{"compound": "orthorhombic Y7Ge3N2", "space_group": "Cmmm", "method": "DFT-r2SCAN", "first-neighbor distance r(Y–N) [Å]": 2.29, "first-neighbor distance r(Y–Ge) [Å]": 3.05}
{"compound": "orthorhombic AuYCsTe3", "space_group": "Cmcm", "method": "r²SCAN+rVV10", "C_abs/V of a small sphere in water (400–700 nm) [μm²/μm³]": 4.4, "C_abs/V of a small sphere in water (700–1350 nm) [μm²/μm³]": 13}
{"compound": "triclinic V2CuTe2O10", "space_group": "P-1", "method": "r²SCAN+U", "largest spin magnetic moment in an atom-centered sphere [Bohr magnetons]": 0.73}
{"compound": "orthorhombic Pt5PdRh6", "space_group": "Immm", "method": "DFT-r2SCAN", "saturation magnetisation μ_0M_s [T]": 0.14, "DOS spin polarization at E_F [%]": 5}
{"compound": "Na3Pu3SnSe8", "space_group": "R-3m", "method": "r²SCAN+rVV10", "calculated E_g^SOC [eV]": 0.00}
{"compound": "monoclinic Zn5Pd2Ba5", "space_group": "C2/m", "method": "DFT-r2SCAN", "cell volume per atom [Å^3/atom]": 31.5}
{"compound": "Cs4Y3PaS8", "space_group": "R-3m", "method": "r²SCAN+rVV10", "density of states at the Fermi level [per eV per atom]": 0.45}
{"compound": "monoclinic LiNa2K3TeO6", "space_group": "Cc", "method": "DFT-r2SCAN", "cell volume per atom [Å^3/atom]": 14.3, "experiment": "volume 14.36 Å³/atom (diffraction)"}
{"compound": "orthorhombic GaRu6Ta5", "space_group": "Immm", "method": "DFT-r2SCAN", "cell volume per atom [Å^3/atom]": 15.3}
{"compound": "cubic Si3As4", "space_group": "P-43m", "method": "DFT-r2SCAN", "K_0 [GPa]": 66}
{"compound": "tetragonal Ag2LaAs2", "space_group": "I4/mmm", "method": "DFT-r2SCAN", "interband ε_2 averaged over 800–2500 nm": 16}
{"compound": "rhombohedral PtRb4O2", "space_group": "R-3m", "method": "r²SCAN+rVV10", "splitting of the top two valence bands [eV]": 0.00}
{"compound": "Fe5Co6Ge", "space_group": "Immm", "method": "DFT-r2SCAN", "average QTAIM atomic volume of Fe [Å³]": 10.8, "average QTAIM atomic volume of Co [Å³]": 11.8, "average QTAIM atomic volume of Ge [Å³]": 13.8}
{"compound": "Mg8Ag6Sn", "space_group": "R-3", "method": "DFT-r2SCAN", "E_f [eV/atom]": -0.11}
{"compound": "NH4ReCl6", "space_group": "C2/c", "method": "r²SCAN+rVV10", "average QTAIM atomic volume of N [Å³]": 15.2, "average QTAIM atomic volume of H [Å³]": 2.8, "average QTAIM atomic volume of Re [Å³]": 12.4, "average QTAIM atomic volume of Cl [Å³]": 27.2}
{"compound": "orthorhombic ScAuBaTe3", "space_group": "Pnma", "method": "r²SCAN+rVV10", "hole effective mass along [010] [m₀]": 0.19, "effective mass of holes in the c direction [m₀]": 0.67, "hole effective mass along [100] [m₀]": 1.1}
{"compound": "triclinic ReHgF6", "space_group": "P-1", "method": "r²SCAN+rVV10", "calculated E_g^SOC [eV]": 0.00}
{"compound": "monoclinic Ru2MoV8", "space_group": "C2/m", "method": "DFT-r2SCAN", "single-crystal elastic constant C46 [GPa]": -29.6}
{"compound": "orthorhombic In2CoMg", "space_group": "Cmcm", "method": "DFT-r2SCAN", "plasma energy [eV]": 4.34, "Fermi-surface rms average of v_F [×10⁵ m/s]": 6.92, "ρ·λ [×10⁻¹⁶ Ω m²]": 21.0, "minimum plasma frequency [eV]": 4.13, "ħω_p (max) [eV]": 4.53, "electrical resistivity times electron mean free path (ρ·λ) for transport along the best axis [×10⁻¹⁶ Ω m²]": 19.1}
{"compound": "monoclinic PaSr2Na3O6", "space_group": "C2/m", "method": "DFT-r2SCAN", "cell volume per atom [Å^3/atom]": 15.4}
{"compound": "monoclinic CoYBa2O5", "space_group": "P21", "method": "DFT-r2SCAN", "site-averaged Co spin moment (incl. induced contributions) [Bohr magnetons]": 3.83}
{"compound": "Hf2RuZn", "space_group": "P4/mmm", "method": "DFT-r2SCAN", "E_f [eV/atom]": -0.49}
{"compound": "orthorhombic Ga3Fe3Mn2", "space_group": "Pmmm", "method": "DFT-r2SCAN", "remark": "metallic, and in good metals electrons carry most of the heat", "κ_e at 300 K (Wiedemann–Franz, PBEsol) [W/m·K]": 22, "bulk-to-shear modulus ratio": 2.00, "compressional wave velocity [km s⁻¹]": 4.93, "transverse wave speed c_T [km s⁻¹]": 2.70, "Debye velocity [km s⁻¹]": 3.01, "Debye temperature [K]": 382, "minimum lattice thermal conductivity [W/m·K]": 1.0}
{"compound": "orthorhombic Ba3SeS2", "space_group": "Immm", "method": "DFT-HSE06", "calculated energy gap [eV]": 2.96}